Compound; Space group; System; measured; Theory; Calculated Eg [eV]
wurtzite ZnO; P63mc; (0001) biaxial strain, ε = +3%; unstrained ZnO (P63mc): band gap = 3.37 eV (powder, 10 K, photoluminescence); B3LYP; 2.88
SnSe; -; sheet; -; HSE06; 1.24
K2CuLaCl6; Fm-3m; pressurized to 2 GPa; -; r2SCAN; 2.70
CdGe2I6; P-3m1; +2.25% shear strain between [11-20] and [1-100]; -; rev-vdW-DF2; 1.73
SnS; Pnma; +3% biaxial strain in the (100) plane; unstrained SnS (Pnma): band gap = 1.01 eV (powder, diffuse reflectance spectroscopy); GW (G0W0@PBE); 1.21
CoPO4; P3121; -; -; r2SCAN; 0.37
In6P5N; P31m; on the lattice of In6As5N; -; HSE06; 0.33
BiScO3; P3m1; -; -; PBE; 1.45